Simulation summary

orthorhombic Sr2AuGe3 (space group Fmmm) by OFR2 -> density of states within about 0.4 eV of the Fermi energy 0.244 states/eV per atom
tetragonal TaCu2Zn3 (space group P4/mmm), neutral Cu-on-Ta antisite (Cu_Ta), calculated in a cell of 24 atoms by r2SCAN -> average outward relaxation of the first-neighbor shell around the defect -0.052 Å, max. displacement of host atoms 0.078 Å
FeCoPt (space group I4mm), (100) surface, 5.3 Å film by HSE06 -> calculated band-gap energy 0.0 eV
Hf2Zr3N4 (space group P-3m1) by BEEF-vdW (remark: doubtful: it includes the strain energy of another functional's geometry) -> ΔH_f -1.5 eV per atom
monoclinic Pd3Ag2Sb (space group P2/m) by PBEsol -> density of states within about 0.4 eV of the Fermi energy 0.392 states/eV per atom
orthorhombic ZrRhPdNi (space group Pmmm), Zn substitutional on Rh (Zn_Rh), 1-in-8 replacement by r2SCAN -> density of states within about 0.4 eV of the Fermi energy 0.585 states/eV per atom, spin polarisation near the Fermi level -11.67 %, largest atomic spin magnetic moment 0.116 μ_B
orthorhombic NiAgIn2 (space group Imm2), (010) facet, 10.8 Å thick film by mBEEF (remark: doubtful: it includes the strain energy of another functional's geometry) -> surface energy per unit area 0.9 J/m^2
tetragonal CaNi4Ge6 (space group I-42m), (001) facet, 8.7 Å thick film by r2SCAN -> surface energy per unit area 0.7 J/m^2
La2Pt3InSi4 (space group P-4m2), neutral La vacancy, 30-atom cell, from the pure elements by r2SCAN+D3(BJ) (remark: doubtful: it includes the strain energy of another functional's geometry) -> defect formation energy 5.1 eV
rhombohedral Hf2CSn (space group R-3m) by HSE06 -> density of states within about 0.4 eV of the Fermi energy 0.370 states/eV per atom
LaCrCl3F3 (space group Fmm2) by optPBE-vdW (remark: doubtful) -> effective mass of electrons 1.36 m_0
orthorhombic Sc5HfZn6 (space group Cmmm) by PET-OMat-S (machine-learned potential) -> bulk elastic modulus 80 GPa
rhombohedral Cd2SSe (space group R3m), neutral Cd-site vacancy (V_Cd) (site 4 of 8), calculated in a cell of 48 atoms by PBEsol -> calculated largest eigenvalue gap in the neighborhood of the Fermi level 0.448 eV, calculated ε(lowest unoccupied) − ε(highest occupied) 0.000 eV
orthorhombic Cu2ZnSiSe4 (space group Pmn21), Ge substitutional on Si (Ge_Si), 1-in-4 replacement by r2SCAN -> lattice parameter a 7.764 Å, unit-cell parameter b 6.787 Å, c-axis lattice parameter 6.465 Å, average distance from the dopant site to its 4 nearest neighbors 2.396 Å, relative change in mean atomic volume 0.778 %
monoclinic BaZnCdGa2 (space group C2) by HSEsol -> calculated band-gap energy 0.0 eV
monoclinic Au4Cu2Li2Zn (space group C2/m) by PET-OMAD-S (machine-learned potential) -> v_t (polycrystal) 1.642 km/s, elastic Debye temperature θ_D 226.0 K
InSiTe3, free-standing 2D crystal by LDA -> calculated largest eigenvalue gap in the neighborhood of the Fermi level 0.763 eV, calculated ε(lowest unoccupied) − ε(highest occupied) 0.763 eV
Ca2IrZn6 (space group P-3m1), (0001) surface, 11.9 Å film by r2SCAN -> E_vac − E_F 4.0 eV
CsAuSe3 (space group C2/c) by LDA (remark: doubtful: it includes the strain energy of another functional's geometry) -> ΔH_f -0.4 eV per atom
orthorhombic CuCrO4 (space group Cmcm) by WC (remark: doubtful: it includes the strain energy of another functional's geometry) -> ΔH_f -1.3 eV per atom
TbSeO3Cl (space group Pnma), (010) surface, 3.5 Å film by SevenNet-0 (machine-learned potential) -> surface energy per unit area 0.4 J/m^2
tetragonal CuIn4 (space group P4/nbm), (001) facet, 17.3 Å thick film by HSEsol -> calculated band-gap energy 0.0 eV
Mg2CdZnS4 (space group Cm) by PET-OMAD-S (machine-learned potential) -> bulk elastic modulus 61 GPa
monoclinic ScHfTe4 (space group P2/m), free-standing 2D crystal, 3-layer by rMS-RPBEl -> density of states within about 0.2 eV of the Fermi energy 0.346 states/eV per atom
Th2S3-type Ti2O3 by GW (G₀W₀@r2SCAN) -> calculated largest eigenvalue gap in the neighborhood of the Fermi level 0.594 eV, calculated ε(lowest unoccupied) − ε(highest occupied) 0.594 eV; vs lab value: Ti2O3 (corundum, R-3c): band gap 0.1 eV (earlier experiment)
Sc2Ga3AlN6 (space group C2/m), P substituting for N (next to 2 Al, 1 Ga and 3 Sc), 1 in 18 by PBEsol (remark: doubtful: the cell isn't fully relaxed) -> substitutional energy 3.8 eV
monoclinic KScTi2O6 (space group C2/c), Ca substitutional on Sc (Ca_Sc), 1-in-4 replacement by HSE06 -> calculated largest eigenvalue gap in the neighborhood of the Fermi level 3.100 eV, calculated ε(lowest unoccupied) − ε(highest occupied) 1.897 eV, total spin magnetic moment of the cell 1 μ_B, largest atomic spin magnetic moment 0.464 μ_B
tetragonal SrNbIr (space group P4/nmm) by PET-OMat-S (machine-learned potential) -> Voigt–Reuss–Hill shear modulus 25.76 GPa, VRH-averaged elastic modulus E 66.76 GPa, second-order elastic constant C11 141.0 GPa, second-order elastic constant C12 70.85 GPa, second-order elastic constant C13 36.74 GPa, second-order elastic constant C33 41.26 GPa
TiSi3C4 (space group Cm) by HSE06 -> lattice parameter a 11.55 Å, unit-cell parameter b 3.136 Å, c-axis lattice parameter 5.487 Å, calculated density 3.417 g/cm^3, avg. NN distance r_NN 1.896 Å, interaxial angle β in the conventional cell 118.3 °
tetragonal GdCu2Si2 (space group I4/mmm), (100) facet, 7.9 Å thick film by PBEsol -> spin polarisation near the Fermi level -0.49 %, largest atomic spin magnetic moment 6.811 μ_B
EuMoO4 (space group I41/a), (001) surface, 5.8 Å film by HSE06 -> calculated band-gap energy 1.3 eV
tetragonal WMoGeSi3 (space group P4/mmm), neutral Si-site vacancy (V_Si) (next to 1 Mo, 5 Si and 4 W), calculated in a cell of 48 atoms by PBEsol -> density of states within about 0.4 eV of the Fermi energy 0.264 states/eV per atom